Calculated properties

r²SCAN run on NbTiNdO₆ in P3, trigonal finished: formation enthalpy = -3.34 eV atom⁻¹
HSE run on KN₃H in P1, triclinic finished: formation enthalpy = -0.14 eV atom⁻¹
r2SCAN+rVV10 run on HgZnO2 in I-42d finished: formation enthalpy = -0.96 eV atom⁻¹
r2SCAN+rVV10 run on SbAsSe₃ in C2, monoclinic finished: formation enthalpy = -0.19 eV atom⁻¹
r2SCAN+rVV10 run on Cu₃Pd₃NiH₃ in I4mm, tetragonal finished: formation enthalpy = -0.04 eV atom⁻¹
r²SCAN run on Sc3SeS2 in Fddd finished: formation enthalpy = -2.01 eV atom⁻¹
r2SCAN+U run on Nb₂Ti₃FeO₁₂ in Cmmm, orthorhombic finished: formation enthalpy = -2.98 eV atom⁻¹
r2SCAN+rVV10 run on W₂SiS₆ in P3̄m1, trigonal finished: formation enthalpy = -0.82 eV atom⁻¹
r2SCAN+U run on Ni₄LiO₈ in C2/m, monoclinic finished: formation enthalpy = -0.97 eV atom⁻¹
r2SCAN+rVV10 run on SnAg₄ in R3̄m, rhombohedral finished: formation enthalpy = 0.10 eV atom⁻¹
HSE run on GaZnGeN₃ in Cc, monoclinic finished: formation enthalpy = -0.35 eV atom⁻¹
GGA-PBEsol run on KCu4Te2S in P4/mmm finished: formation enthalpy = -0.26 eV atom⁻¹
r2SCANh run on Pb3W2O9 in R-3c finished: formation enthalpy = -1.84 eV atom⁻¹
r2SCAN+rVV10 run on MgZnAs2 in P21/c finished: formation enthalpy = -0.37 eV atom⁻¹
r²SCAN run on Hf₂B₂N in P6̄m2, hexagonal finished: formation enthalpy = -1.25 eV atom⁻¹
r²SCAN run on ZnNi₅Fe₄ in P4/m, tetragonal finished: formation enthalpy = -0.10 eV atom⁻¹
GGA-PBEsol run on GaIn₈Ag₃ in P422, tetragonal finished: formation enthalpy = -0.03 eV atom⁻¹
r²SCAN run on Mo₂NbTa₃C₂N₄ in Pm, monoclinic finished: formation enthalpy = -0.86 eV atom⁻¹
r²SCAN run on Li5AgIn4Al2Te12 in I-4 finished: formation enthalpy = -0.74 eV atom⁻¹
r2SCAN+rVV10 run on Nb₃PaO₁₀ in P6/mmm, hexagonal finished: formation enthalpy = -3.06 eV atom⁻¹
r2SCAN+rVV10 run on AgKSe₂ in Imma, orthorhombic finished: formation enthalpy = -0.48 eV atom⁻¹
r2SCAN+rVV10 run on NdPO₄ (neodymium(III) phosphate) in I4₁/amd, tetragonal finished: formation enthalpy = -3.29 eV atom⁻¹ [lab value: NdPO4 (monazite, P21/c): formation enthalpy -1965 kJ/mol (powder, 298.15 K, high temperature drop solution calorimetry)]
r²SCAN run on ZnLiNaTe₂ in P3m1, trigonal finished: formation enthalpy = -0.92 eV atom⁻¹
r2SCAN+rVV10 run on Hf₃OS₅ in Cm, monoclinic finished: formation enthalpy = -2.07 eV atom⁻¹